Benchmark for C6H2N2TeBr2 (P21/c)

### Volume
| source | value | notes |
|---|---|---|
| DFT-r2SCAN | 16.35 Å³/atom | calculated |
| lab | 15.43 Å³/atom | 173 K, diffraction |